- monoclinic HfGeSi (C2/c, monoclinic): GGA-PBEsol ΔE<sub>f</sub> -0.57 eV per atom
- tetragonal MgK<sub>2</sub>H<sub>4</sub> (I4/mmm, tetragonal), under biaxial strain of +3.6% in the (001) plane: PBE0@PBE computed direct band gap 5.653 eV
- HfSn3O8 (P2/m), -1.2% biaxial strain in the (001) plane: PET-MAD-S 1.6 (machine-learned potential) mean atomic volume 12.1 Å³ per atom
- ZnSiN2 (R3m), at 3 GPa: PBE+D3(BJ) frequency of the lowest Γ-point optical mode (negative values denote imaginary frequencies) 160.8 cm⁻¹
- hexagonal NbNaS<sub>2</sub> (P6<sub>3</sub>/mmc, hexagonal), under biaxial strain of -3.6% in the (10-10) plane: PET-MAD-S 1.6 (machine-learned potential) frequency of the lowest Γ-point optical mode (negative values denote imaginary frequencies) 65.96 cm⁻¹
- Si2N2O (Cmc21), -1% uniaxial strain along [100]: DFT-LDA ΔE vs. the undeformed cell 1.072 meV per atom, uniaxial stress (+ tensile, − compressive) -2.712 GPa
- rhombohedral ordered In<sub>0.75</sub>Ga<sub>0.25</sub>As (R3m, rhombohedral): PET-OMAD-S (machine-learned potential) ΔE<sub>f</sub> -0.21 eV per atom
- rhombohedral AlScMgO<sub>4</sub> (R3m, rhombohedral), under biaxial strain of +1.5% in the (0001) plane: GGA-PBE frequency of the lowest Γ-point optical mode (negative values denote imaginary frequencies) 140.3 cm⁻¹, relative permittivity ε<sub>r</sub> (electronic contribution, averaged over directions) 3.678, directionally averaged long-wavelength refractive index 1.918, birefringence n<sub>∥</sub> − n<sub>⊥</sub> relative to the optic axis -0.121 [experiment: unstrained AlScMgO4 (YbFe2O4 type, R-3m): refractive index 1.7726 (single crystal, at 589 nm, along c, variable angle spectroscopic ellipsometry)]
- hexagonal diamond silicon, +1.2% [1-100] uniaxial strain: GGA-PBEsol cell parameter a 3.858 Å, unit-cell parameter c 6.316 Å, ρ 2.309 g/cm³, mean nearest-neighbour (NN) spacing 2.352 Å, shortest Si–X distance (X in the first shell) 2.352 Å, longest Si bond length in the first coordination shell 2.367 Å [experiment: unstrained Si (diamond, Fd-3m): density 2.32 g/cm³ (295 K); unstrained Si (δ, hP4, P63/mmc): a = 3.8, c = 6.28 Å (metastable, decompressed from β-Si)]
- Ge2Sn3S5Se5 (P3m1): DFT-LDA (remark: doubtful: it relaxed to a cell whose proportions differ from the given one's by over 8%) mean atomic volume 21.9 Å³ per atom
- tetragonal BiRb<sub>6</sub>As (P4/mmm, tetragonal): HSE03 computed direct band gap 0.414 eV
- cubic zirconium monosilicide (ZrSi) (Fm-3m, cubic): SevenNet-l3i5 (machine-learned potential) incompressibility 132 GPa